antifluorite sodium telluride was studied in PET-MAD (a learned potential that was trained on r2SCAN), at its own relaxed structure and not DFT's, where its E_f equals -1.14 eV atom⁻¹. Experiment gives it a formation enthalpy of -349.4 kJ/mol (298 K).
Within RPBE, InNbO4 (space group P2/c) is found to have a cell volume per atom of 12.8 Å³/atom. In experiments on it, the volume is 11.96 Å³/atom (diffraction).
Within r2SCANh, Ba2YCu3O7 (space group Pmmm) is found to have a θ_Debye of 452 K. Experiment gives it a Debye temperature of 410 K (calorimetric, C/T vs T^2 fit, T^2 = 25-81 K^2, Schottky part omitted, low-temperature specific heat).
hexagonal tungsten carbide (space group P-6m2) was studied in LAK, where its rigidity modulus μ of the isotropic aggregate equals 301 GPa, its orientation-averaged Young's modulus equals 720 GPa, its ν_iso equals 0.196, its elastic modulus C11 equals 741 GPa, its elastic modulus C12 equals 230 GPa and its elastic modulus C13 equals 157 GPa. In experiments on it, the shear modulus is 270 GPa (ceramic, typical value), the Young's modulus is 708.04 GPa (hexagonal, 293 K), the Poisson's ratio is 0.22 (hexagonal), the C11 is 720 GPa (single crystal), the C12 is 254 GPa (single crystal) and the C13 is 267 GPa (single crystal).
Within AM05, Au (gold) is found to have a rigidity modulus μ of the isotropic aggregate of 25.2 GPa, an orientation-averaged Young's modulus of 72.0 GPa, a ν_iso of 0.430, an elastic modulus C11 of 191 GPa, an elastic modulus C12 of 162 GPa and an elastic modulus C13 of 162 GPa. In the lab, it shows a shear modulus of 27.5 GPa, a Young's modulus of 78 GPa (isotropic), a Poisson's ratio of 0.44 (293 K), a C11 of 192.44 GPa (single crystal, 296.5 K) and a C12 of 157 GPa (fcc, single crystal, 298 K).
Within optB88-vdW, kesterite CZGS is found to have an a-axis lattice constant of 5.360 Å and a unit-cell parameter c of 10.631 Å. Experimentally, Cu2ZnGeS4 (I-4) has a = 5.343, c = 10.511 Å (295 K, neutron powder Rietveld refinement).
Mn2SiO4 (manganese(II) orthosilicate) (space group Pnma) was studied in HSE06+D3 (remark: D3 may have made this false; in its own antiferromagnetic order), where its total magnetic moment per atom equals 0.00 μ_B/atom.
SmNbO4 (samarium niobate) (space group C2/c) was studied in r2SCANh, where its cell volume per atom equals 12.9 Å³/atom.
HoVO4 (space group I41/amd) was studied in vdW-DF2, where its rigidity modulus μ of the isotropic aggregate equals 50.6 GPa, its orientation-averaged Young's modulus equals 134 GPa, its ν_iso equals 0.325, its elastic modulus C11 equals 236 GPa, its elastic modulus C12 equals 44.4 GPa and its elastic modulus C13 equals 79.9 GPa. Measurements on it find a C11 of 246.4 GPa.
B2 AuTm was studied in r2SCANh, where its cell volume per atom equals 21.8 Å³/atom. Experimentally, it has a volume of 21.80 Å³/atom (diffraction).
KBO2 (potassium metaborate) (space group R-3c) was studied in DFT (PBE), where its a-axis lattice constant equals 12.868 Å and its unit-cell parameter c equals 7.555 Å. In experiments on it, a = 12.77, c = 7.35 Å.
Within vdW-DF-cx, NdB4 (space group P4/mbm) is found to have an a-axis lattice constant of 7.221 Å and a unit-cell parameter c of 4.104 Å. In experiments on it, a = 7.217, c = 4.102 Å (tetragonal).
Within vdW-DF2, BaKB5O9 (space group P21/c) is found to have an E_f of -2.77 eV atom⁻¹.
Heusler AlNbNi2 was studied in OFR2, where its total magnetic moment per atom equals 0.00 μ_B/atom.
CuPbAsS3 (space group Pmn21) (on the r2SCAN structure) was studied in r2SCAN0, where its calculated band gap equals 2.57 eV. Experimentally, it has a band gap of 1.33 eV (295 K).
rock-salt TiN (space group Fm-3m) was studied in HSEsol (remark: the same as its TO mode, since it is a metal in this method), where its ω_LO(Γ) equals 568 cm^-1.
Within RPA, PbF2 (lead(II) fluoride) (space group Fm-3m) (on the r2SCAN structure) is found to have a bulk modulus B_0 of 78 GPa. As measured, it has a bulk modulus of 61 GPa (fluorite, mean cation polyhedral modulus, equals crystal's by symmetry).
Ag2Y (space group I4/mmm) was studied in r2SCANh, where its a-axis lattice constant equals 3.720 Å and its unit-cell parameter c equals 9.197 Å. When it is measured, a = 3.701, c = 9.201 Å (MoSi2 type).
ZnCr2Se4 (space group Fd-3m) was studied in BLYP, where its cell volume per atom equals 22.5 Å³/atom.
Within PBE0, zinc blende boron phosphide is found to have a rigidity modulus μ of the isotropic aggregate of 176 GPa, an orientation-averaged Young's modulus of 395 GPa, a ν_iso of 0.123, an elastic modulus C11 of 368 GPa, an elastic modulus C12 of 78.5 GPa and an elastic modulus C13 of 78.5 GPa. In the lab, it shows a shear modulus of 136 GPa, a Young's modulus of 362 GPa (polycrystal, nanoindentation), a Poisson's ratio of 0.19, a C11 of 315 GPa (zincblende) and a C12 of 100 GPa (293 K).
Within B3LYP, rock-salt RbF (space group Fm-3m) is found to have a calculated band gap of 7.66 eV. Experimentally, it has a band gap of 10.3 eV.
Within HSE06+D3, tetragonal dimolybdenum nitride is found to have an elastic modulus C33 of 494 GPa, an elastic modulus C44 of 63.9 GPa and an elastic modulus C66 of 189 GPa.
Within vdW-DF-cx, Ag2Sc (space group I4/mmm) is found to have an a-axis lattice constant of 3.506 Å and a unit-cell parameter c of 8.829 Å. Experimentally, Ag2Sc (I4/mmm) has a = 3.519, c = 8.992 Å (MoSi2 type).
tetragonal scheelite BVO was studied in r2SCAN meta-GGA, where its cell volume per atom equals 12.7 Å³/atom. Experimentally, BiVO4 (Pbcn) has a volume of 13.51 Å³/atom (diffraction).